The (010) surface of monoclinic Bi₃ScS₆ (P2₁/c, No. 14) (slab: large) was studied in the study of adsorption in HSE06 (starting from r2SCAN+rVV10's structures), where its H adsorption energy (HSE06) equals 0.15 eV.
Within r²SCAN, Sc3O (R-3m) is found to have a density of 3.28 g cm⁻³, a cohesive energy Ec of 5.26 eV atom⁻¹ and an electronic DOS g(EF) of 0.41 per eV per atom.
Within r2SCAN+rVV10, against HSE06's band edges, a Ni substitutional on Cu in monoclinic CuMg₃AlTe₅ (P2₁, No. 4) is found to have a donor ionization energy ΔED from the conduction band edge of 2.01 eV, an energy of the defect's acceptor level (E_VBM = 0) of 2.07 eV, a depth of the defect's deepest level from the nearer band edge of 0.72 eV, an acceptor-related emission peak energy of 1.83 eV and a classical capture barrier of 4.63 eV.
Within r²SCAN, triclinic MnAl (P1̄, No. 2) (remark: metallic, and in good metals electrons carry most of the heat) is found to have a Debye average elastic wave velocity (vm) of 4.32 km/s, a max. P-wave velocity VP over all directions of 7.14 km/s, a min. single-crystal sound speed (all directions) of 2.77 km/s, an acoustic impedance Z (polycrystal) of 31.1 MRayl and a Cahill minimum thermal conductivity κ_min at 300 K of 1.16 W/mK.
Within r2SCAN, without spin-orbit coupling, over all directions, trigonal Cu₂GaAlO₄ (P3̄m1, No. 164) is found to have an electron band mass of 0.59 m0.
Within HSE06+D3, tetragonal Cs₄Li₃MgSbTe₃ (P4/nmm, No. 129) is found to have a calculated Eg of 1.43 eV.
Within r²SCAN, tetragonal Hf₃Si₃As₂Te (P4/nmm, No. 129) is found to have a density of 8.53 g cm⁻³, a formation energy ΔEcp relative to the most competing phases of 14 meV atom⁻¹, a cohesive energy Ec of 5.33 eV atom⁻¹ and an electronic DOS g(EF) of 0.26 per eV per atom.
When SrTa2O6 (Pnma) is measured, the band gap is 4.4 eV (powder, diffuse-reflection absorption spectroscopy). Within HSE06, tetragonal SrTa₂O₆ (P4/m, No. 83) is found to have a calculated Eg of 3.96 eV.
Within r2SCAN+rVV10, orthorhombic TaS₂ (Ama2, No. 40) is found to have a max. atomic moment of 0.33 Bohr magnetons, a saturation magnetic polarisation Js of 0.01 T and a FM stabilisation energy against the most favourable competing order of -13 meV per magnetic atom.
Within r²SCAN, the (102) surface of orthorhombic Mg₂TaBO₆ (Pnma, No. 62) is found to have a surface energy of 1.24 J/m^2.
triclinic Te₃SO₁₂ (P1̄, No. 2) was studied in r2SCAN+D4, where its cell volume per atom equals 12.1 Å3/atom.
Within r²SCAN, the (010) surface of KCu2NbS4 (Ama2) is found to have an ionization potential of 4.76 eV.
Within r²SCAN, orthorhombic Pd₂GeSi (Pmc2₁, No. 26) is found to have a cell volume per atom of 15.5 Å3/atom.
Within r²SCAN, an interstitial H atom in orthorhombic PdIn₃ (Cmcm, No. 63) is found to have a binding energy of a single interstitial H atom of -0.76 eV, a ΔV on adding one H atom of 7.8 Å^3 and a change in the cell's net magnetic moment due to a single hydrogen interstitial of 0.00 Bohr magnetons.
Within r²SCAN, Y17Zr2N21 (P4mm) is found to have a calculated Eg of 0.00 eV.
Within r2SCAN+rVV10, Cs2Se2 (Immm) is found to have a calculated Eg of 1.53 eV.
Na2Si6O13 (C2/c) was studied in r²SCAN, where its density equals 2.34 g cm⁻³, its formation energy ΔEcp relative to the most competing phases equals 8 meV atom⁻¹ and its cohesive energy Ec equals 6.08 eV atom⁻¹.
trigonal CsTa₆Nb₁₂C₉O₆ (P3̄1m, No. 162) was studied in r²SCAN, where its shear elastic modulus equals 56 GPa and its Young's modulus E equals 146 GPa.
orthorhombic PbY₂S₄ (Cmcm, No. 63) was studied in r²SCAN, where its incompressibility equals 63 GPa.
monoclinic RbAlTh₂Ti₂O₁₀ (P2₁/c, No. 14) was studied in r²SCAN, where its shear elastic modulus equals 48 GPa and its Young's modulus E equals 123 GPa.
The (010) surface of monoclinic PtRuP₈F₂₄ (C2, No. 5) was studied in r2SCAN+rVV10 (remark: perhaps lowered by a distortion), where its surface energy equals 0.09 J/m^2.
Within r²SCAN, monoclinic NaLa₆Hf₁₀Se₆S₂₀ (C2/m, No. 12) is found to have a cell volume per atom of 23.8 Å3/atom.
Within r2SCAN+rVV10, the (100) surface of Ga5O6N (C2/m) is found to have a surface energy of 1.19 J/m^2.
The (001) surface of tetragonal HfTiWGa₄ (I4̄m2, No. 119) was studied in r²SCAN, where its electron work function equals 3.75 eV.